Simulation summary

HSE06 predicts that rock-salt CdS has a static εr of 33.4. Experimentally, CdS (wurtzite, P63mc) has a static permittivity of 8.7 (298 K, clamped).
r2SCAN gives Ca3Sc2Ge3O12 (Ia-3d) a vertical energy gap from the conduction band edge to the next band up of 1.20 eV, a closest approach in energy of the top valence band to the next lower band around the VBM of 0.00 eV, a lowest hole effective mass in any crystal direction of 3.68 mₑ, a maximum eigenvalue of the hole effective-mass tensor of 3.68 mₑ, a magnitude of the exchange splitting of the valence band edge of 0.00 eV and an energy separation between the highest and second-highest valence bands at the VBM k-point of 0.00 eV.
r2SCAN predicts that the (113) surface of TaV3B6 (Amm2) has a surface energy γ of 2.66 J/m^2.
r2SCAN gives the (001) surface of MoTc4Si3 (C2/m) a work function of 4.29 eV.
HSE06 predicts that β-MnO2 (P42/mnm) has a maximum on-site magnetic moment of 2.53 μB, a magnetization of 0.00 T and an E(lowest non-FM order) − E(FM) of -30 meV per magnetic atom. Experiment gives it an ordered moment of 2.34 μB (for Mn).
Boltzmann equation in PET-MAD, on a structure that the potential relaxed and DFT didn't predicts that In2AgRbSe4 (C2/c, monoclinic) (temperature: 300) has a mean lattice thermal conductivity κL at 300 K (BTE, machine learning potential) of 0.50 W/m·K, a largest eigenvalue of the κl tensor at 300 K (MLIP + BTE) of 0.62 W/m·K, a lattice thermal conductivity along the least conductive direction at 300 K (BTE, machine-learned potential) of 0.35 W/m·K, a κL,max/κL,min at 300 K (MLIP, BTE) of 1.76, an average isotopically pure lattice thermal conductivity at 300 K (BTE, machine-learning potential) of 0.50 W/m·K and a mean relative phonon linewidth at 300 K (BTE, machine-learning potential) of 3.73 %.
r2SCAN predicts that VLiO3 (P2_1/c, monoclinic) has an elastic shear modulus of 23 GPa and a Young's modulus E of 59 GPa.
r2SCAN+U gives TiAl2BeO6 (Pnma, orthorhombic) an E_form of -3.32 eV/atom.
G₀W₀@r2SCAN gives BF12C2ClO2 (P1, triclinic) (gap: G0W0) a computed minimum direct G0W0 band gap without excitonic effects of 9.59 eV.
r2SCAN predicts that BaThFe6Ir2Sb24 (R-3) has an E_form of -0.21 eV/atom.
r2SCAN predicts that Ti2V2C3 (Cmmm) has an ω_log of 38.8 meV and an electron–phonon coupling constant times mean square phonon energy in r2SCAN of 696 meV².
r2SCAN predicts that Ir2RhNi2 (C2/m, monoclinic) has an atomic volume of 12.7 Å3/atom.